Q: What does DFT (LDA) give for a neutral iridium-on-gallium antisite defect (IrGa) (site 1 of 2) in MgScIr4Ga2 (P4/mmm, #123) (relative to the pure elements, supercell of 32 atoms) (remark: doubtful: it includes the strain energy of another functional's geometry)?
A: The defect formation enthalpy ΔHf is 3.0 eV.

Task: estimate the PET-OMAD-S+D3(BJ) (machine-learned potential) result for Al2S2Te (I41md).
Answer: shear modulus (VRH average) 23.67 GPa, Young's modulus (Voigt–Reuss–Hill average) 55.84 GPa, C11 66.52 GPa, C12 1.36 GPa, C13 16.81 GPa and C33 59.06 GPa

Task: estimate the r2SCAN+rVV10 result for a nitrogen-for-sulfur substitution (NS) in Sc2GeS (R-3m, #166) (1 out of 7).
Answer: mean density of states in a window of roughly ±0.4 eV centred on EF 0.341 states/eV per atom

Task: estimate the MACE-MPA-0+D3(BJ) (machine-learned potential) result for a neutral sulfur-on-magnesium antisite defect (SMg) in MgTa2S4 (Imm2, #44) (relative to the pure elements, supercell of 35 atoms).
Answer: defect formation enthalpy ΔHf 2.8 eV

Task: estimate the DFT-PBEsol result for Mn2Fe2Ni3 (Imm2) (remark: doubtful).
Answer: mean atomic volume 10 Å³ per atom

Task: estimate the DFT-PBEsol result for a neutral vacancy on the scandium sublattice (VSc) in Sc2Co3Pt (R-3m, #166) (calculated in a cell of 24 atoms).
Answer: average outward breathing displacement of the defect's nearest neighbours -0.041 Å and largest displacement of a host atom 0.415 Å

Q: What does DFT (LDA) give for Al substituting for Si (site 5 of 5) in Sn5Ge2Si5 (P3m1) (1 in 15)?
A: The mean density of states in a window of roughly ±0.4 eV centred on EF is 0.091 states/eV per atom.

Task: estimate the DFT-PBEsol result for a (100)-oriented ScFeSi surface (I4/mmm, #139) (film thickness 5.8 Å).
Answer: nearest-neighbor distance averaged over all atoms 2.411 Å, geometric slab thickness excluding atomic radii 3.899 Å and separation of the closest pair of atoms 2.264 Å

Task: estimate the DFT (LDA) result for a (11-20)-oriented IrCu3 surface (R-3m, #166) (film thickness 3.9 Å) (remark: doubtful: it includes the strain energy of another functional's geometry).
Answer: specific surface energy 2.9 J m-2

Task: estimate the DFT-PBEsol result for a neutral sodium-on-thallium antisite defect (NaTl) in Na2LiTlCl6 (R3, #146) (calculated in a cell of 40 atoms).
Answer: net spin magnetic moment per cell 2 Bohr magnetons and maximum site-projected spin moment 0.438 Bohr magnetons

Task: estimate the DFT-HSE06 result for RbScS2 (R-3m).
Answer: mean atomic volume 24 Å³ per atom
In the lab, it shows a volume of 23.98 Å³/atom (293 K, diffraction).

Q: What does DFT-HSE06 give for a neutral nitrogen interstitial defect (N_i) in RhPt2Zn4 (I4/mmm, #139) (relative to the pure elements, supercell of 28 atoms) (remark: doubtful: it includes the strain energy of another functional's geometry)?
A: The defect formation enthalpy ΔHf is 3.1 eV.

Task: estimate the DFT-r2SCAN result for Fe3CoNi12 (P4/mmm, #123).
Answer: a-axis lattice constant 3.500 Å and c 14.10 Å

Q: What does DFT-HSE06 give for HgIn4As4Se (R3m, #160) (remark: doubtful: it includes the strain energy of another functional's geometry)?
A: The heat of formation is -0.4 eV/atom.

Task: estimate the PET-MAD-S 1.6 (machine-learned potential) result for Nb5SiAs2 (I4/mcm).
Answer: C44 59.27 GPa, VRH Poisson's ratio 0.285, vL (polycrystal) 5.839 km/s, speed of sound (shear waves, polycrystal) 3.202 km/s and ΘD (elastic) 419.4 K

Q: What does rVV10 give for Co2S25 (P1, #1) (intermediate defect pair)?
A: The minimum distance between the two cobalt atoms is 3.448 Å.

Q: What does BEEF-vdW give for SrMg6Zn4 (P-6m2, #187) (remark: doubtful)?
A: The mean density of states in a window of roughly ±0.4 eV centred on EF is 0.386 states/eV per atom.

Q: What does r2SCAN+rVV10 give for a neutral O vacancy (site 2 of 4) in Sr3HfNb2O9 (P4/mmm) (30-atom cell, from the pure elements)?
A: The defect formation enthalpy ΔHf is 6.8 eV.

Task: estimate the DFT-r2SCAN result for a neutral Lu interstitial in Fr3LuF6 (I4/m) (30-atom cell, from the pure elements) (remark: doubtful: it includes the strain energy of another functional's geometry).
Answer: defect formation enthalpy ΔHf 4.5 eV

Task: estimate the DFT-r2SCAN result for a neutral vacancy on the gallium sublattice (VGa) (site 2 of 3) in Ba2Pt3PdGa4 (C222, #21) (relative to the pure elements, supercell of 30 atoms).
Answer: defect formation enthalpy ΔHf 1.4 eV

Q: What does DFT-r2SCAN give for V3Ir5 (Amm2, #38)?
A: The a-axis lattice constant is 4.331 Å, the b is 5.433 Å, the c is 9.328 Å, the crystallographic density Dx is 16.86 g/cm³, the nearest-neighbor distance averaged over all atoms is 2.640 Å and the mean V–neighbor distance (12 nearest neighbors) is 2.685 Å.

Task: estimate the HISS result for a (101)-oriented ScCuOS surface (P4/nmm, #129) (film thickness 6.6 Å).
Answer: electron affinity χ 2.7 eV

Task: estimate the DFT (LDA) result for a neutral vacancy on the silicon sublattice (VSi) (next to 2 Ge and 2 Si) in Ge5Si3 (P-4m2, #115) (32-site supercell, μ_Ge at the Ge-rich limit) (remark: doubtful: it includes the strain energy of another functional's geometry).
Answer: defect formation enthalpy ΔHf 2.9 eV

Q: What does DFT-r2SCAN give for a (0001)-oriented ZrTi6Ge4 surface (R-3m, #166) (film thickness 14.0 Å)?
A: The mean density of states in a window of roughly ±0.2 eV centred on EF is 1.046 states/eV per atom.